1. HfVO₄ in Cmmm, orthorhombic, Ti_Hf, 1 out of 4: DFT (PBE) N(E) within ~0.4 eV of EF 0.411 states/eV per atom, spin polarisation near the Fermi level 98.76 %, cell spin magnetic moment 4 μB, maximum spin magnetic moment on a single atom 1.018 μB
2. ZrTaAlC in P3̄m1, trigonal, Alᵢ⁰, 32 atoms/cell: DFT (PBE) N(E) within ~0.4 eV of EF 0.371 states/eV per atom
3. NaCl-type thorium nitride, S_N, 1 out of 16: DFT (PBEsol) N(E) within ~0.4 eV of EF 0.434 states/eV per atom
4. ThScAs₂ in P4/mmm, tetragonal: r2SCAN meta-GGA (remark: doubtful) N(E) within ~0.4 eV of EF 0.463 states/eV per atom
5. calcium subnitride in R3̄m, rhombohedral, C_N, with 8.33% carbon: DFT (PBE) N(E) within ~0.4 eV of EF 0.329 states/eV per atom
6. PtIrSi2 in Pmn21, (100) surface, 5.3 Å film: DFT (PBEsol) N(E) within ~0.4 eV of EF 0.428 states/eV per atom
7. C14 Laves phase ZrRu₂, V_Zr⁰, 36 atoms/cell: DFT (PBEsol) N(E) within ~0.4 eV of EF 1.046 states/eV per atom
8. titanium(III) nitride in P6₃/mmc, hexagonal, V_Ti⁰, 36 atoms/cell: DFT (PBE) N(E) within ~0.4 eV of EF 0.355 states/eV per atom
9. G-phase MnAl₁₂, Si_Al, 1 out of 24: DFT-LDA N(E) within ~0.4 eV of EF 0.299 states/eV per atom
10. TiMoS₂Se₂ in P3m1, trigonal, Bi_Se (site 1 of 4), 1 out of 12: PBE+D3(BJ) N(E) within ~0.4 eV of EF 0.401 states/eV per atom
11. orthorhombic platinum monogermanide: SCAN N(E) within ~0.4 eV of EF 0.244 states/eV per atom
12. Heusler Co2MnGa in Fm-3m: DFT (PBE) N(E) within ~0.4 eV of EF 0.640 states/eV per atom, spin polarisation near the Fermi level 56.93 %, maximum spin magnetic moment on a single atom 2.742 μB; vs expt.: ordered moment = 3 μB (L21, for Mn)
13. Ta2NbN3 in P-6: DFT (PBEsol) N(E) within ~0.4 eV of EF 0.117 states/eV per atom
14. titanium(IV) selenide in C2/m, monoclinic: PBE+D3(BJ) N(E) within ~0.4 eV of EF 0.328 states/eV per atom, directionally averaged bare plasma frequency 2.821 eV, (ρλ)_avg over directions 30.12 10⁻¹⁶ Ω m²; vs expt.: TiSe2 (P-3m1): plasma energy = 0.992 eV (single crystal, in the basal plane, 300 K, Drude-Lorentz fit to infrared reflectance)
15. TaWS₃Se in P3m1, trigonal, P_S (site 1 of 3), with 8.33% phosphorus: r²SCAN+D3(BJ) N(E) within ~0.4 eV of EF 0.325 states/eV per atom
16. LiPt₃CdZn₃ in P4̄m2, tetragonal, Au_Li, 1 out of 4: DFT (PBE) N(E) within ~0.4 eV of EF 0.328 states/eV per atom
17. Sn₅C₃ in P4̄3m, cubic: SCAN N(E) within ~0.4 eV of EF 0.257 states/eV per atom
18. SrCuP in P6₃/mmc, hexagonal, Ge_P, 1 out of 8: r2SCAN meta-GGA N(E) within ~0.4 eV of EF 0.136 states/eV per atom
19. LaZn₂Pt₃ in Cmmm, orthorhombic: r2SCAN meta-GGA N(E) within ~0.4 eV of EF 0.421 states/eV per atom
20. Sn₃Si₄ in R3m, rhombohedral, Al_Si (site 1 of 8), with 12.5% aluminum: vdW-DF2 N(E) within ~0.4 eV of EF 0.196 states/eV per atom
21. TaMoSe₂Te₂ in P6̄m2, hexagonal, P_Se, with 12.5% phosphorus: DFT-LDA (remark: doubtful) N(E) within ~0.4 eV of EF 0.534 states/eV per atom
22. WTi₃C₄ in R3̄m, rhombohedral, B_C (next to 3 Ti and 3 W), 1 out of 16: DFT (PBEsol) N(E) within ~0.4 eV of EF 0.273 states/eV per atom
23. Si2GeC in P-4m2: DFT (PBEsol) N(E) within ~0.4 eV of EF 0.201 states/eV per atom, maximum phonon frequency at Γ (simulation cell) 610.3 cm⁻¹
24. Ta3Nb2 in C2/m, Pb substituting for Ta (site 2 of 2), 1 in 15: DFT-LDA N(E) within ~0.4 eV of EF 1.053 states/eV per atom
25. Mg₃CoSi₂O₈ in Pmc2₁, orthorhombic: DFT (PBEsol) (remark: doubtful) N(E) within ~0.4 eV of EF 0.259 states/eV per atom, spin polarisation near the Fermi level -99.96 %
26. Mo₆SnS₈ Chevrel phase: vdW-DF-C09 (remark: doubtful: the average over energy may be far from the value at the Fermi level itself, and can even change the other way) N(E) within ~0.4 eV of EF 0.496 states/eV per atom
27. R8 germanium, As_Ge (site 2 of 2), 1 out of 32: vdW-DF-C09 N(E) within ~0.4 eV of EF 0.185 states/eV per atom
28. MoSiC₂ in P3m1, trigonal: DFT (PBEsol) N(E) within ~0.4 eV of EF 0.481 states/eV per atom
29. Pt₅HgP in P4/mmm, tetragonal, Au_Pt (12-fold site), 1 out of 20: DFT (PBEsol) N(E) within ~0.4 eV of EF 0.418 states/eV per atom
30. InGaAsBi in Pmm2, under +2.4% of biaxial strain in the (100) plane ({100} on the underlying tetragonal axes): DFT (PBE) N(E) within ~0.4 eV of EF 0.187 states/eV per atom
31. orthorhombic molybdenum monoboride, Oᵢ⁰, 28 atoms/cell: DFT (PBEsol) N(E) within ~0.4 eV of EF 0.408 states/eV per atom
32. ordered In₀.₅Ga₀.₅Bi in R3m, rhombohedral, Se_Bi (next to 3 Ga and 1 In), with 25% selenium: DFT (PBE) N(E) within ~0.4 eV of EF 0.233 states/eV per atom